Calculated properties

DFT-PBEsol gives ZrCuAgSi2 (space group F222) (remark: doubtful: it relaxed to a cell whose proportions differ from the given one's by over 8%) a volume of 15 Å³/atom. LDA+SOC predicts that ZrAu(110) (space group No. 123) (10.7-Å-thick slab) has a density of states within about 0.2 eV of the Fermi level of 1.243 states/eV per atom. N12 gives titanium on the plutonium site in PuCl3 (space group No. 176) (1 of 6 replaced) (remark: doubtful) a density of states within about 0.4 eV of the Fermi level of 1.206 states/eV per atom and a spin polarisation near the Fermi level of 98.33 %. DFT-PBEsol predicts that Sr3SiCl2 (space group No. 71) (remark: without LO-TO splitting) has a top optical phonon of 247 cm-1. DFT-PBEsol gives YScCu2Ga2 (space group No. 164) an energy of formation of -0.6 eV/atom. hybrid DFT (HSE06) gives SrInSnH (space group No. 156) a lattice constant a of 4.669 Å, a lattice constant c of 5.257 Å, a density of 5.389 g/cm³, a mean distance to the nearest neighbour of 2.342 Å and a mean distance from Sr to its 3 nearest neighbours of 2.716 Å. MACE-MPA-0 (machine-learned potential) gives Zr4Ti7MnV4 (space group I4mm) an energy of formation of 0.1 eV/atom. MACE-MPA-0 (machine-learned potential) gives YNiGa2 (space group No. 63) a volume of 17 Å³/atom. As measured, YNiGa2 (Cmcm) has a volume of 17.18 Å³/atom (diffraction). DFT (r2SCAN) gives ruthenium on the rhodium site in CrIr2Rh (space group No. 40) (1 of 8 replaced) (remark: doubtful) a density of states within about 0.4 eV of the Fermi level of 0.871 states/eV per atom, a spin polarisation near the Fermi level of 28.73 %, a net spin moment of the cell of 9.378 μB and a largest spin moment on one atom of 2.392 μB. hybrid DFT (HSE06) predicts that neutral hydrogen in an interstitial position in Pb3Sn2S5 (space group No. 71) (30-atom supercell) has a calculated widest gap near the Fermi level of 0.693 eV and a calculated gap between filled and empty levels of 0.000 eV. DFT (r2SCAN) predicts that RhPtCu2(11-20) (space group No. 160) (5.3-Å-thick slab) has a density of states within about 0.2 eV of the Fermi level of 1.113 states/eV per atom. hybrid DFT (HSE06) gives CsKNiC4N4 (space group No. 15) a calculated widest gap near the Fermi level of 4.932 eV and a calculated gap between filled and empty levels of 4.932 eV. PET-OMAD-S (machine-learned potential) gives Ga4AlPSb4 (space group No. 44) a shear modulus (Hill average) of 28.13 GPa, a Young's modulus (Hill average) of 71.79 GPa, a Poisson's ratio (Hill average) of 0.276, a Vickers hardness (empirical estimate) of 4.248 GPa, a longitudinal speed of sound in a polycrystal of 4.213 km/s and a transverse speed of sound in a polycrystal of 2.344 km/s. PBEsol+SOC predicts that palladium on the gallium site in Ga2S2Te (space group No. 109) (1 of 12 replaced) has a net spin moment of the cell of 0.988 μB, a largest spin moment on one atom of 0.299 μB and a largest orbital moment on one atom, in size of 0.037 μB. OFR2 gives Ir5Pt (space group Cmmm) a calculated band gap of 0.0 eV. DFT (LDA) predicts that chlorine on the oxygen site (next to 3 Ir) in MoIr3O8 (space group No. 148) (1 of 16 replaced) (remark: doubtful: it includes the strain energy of another functional's geometry) has a substitution energy of 3.1 eV.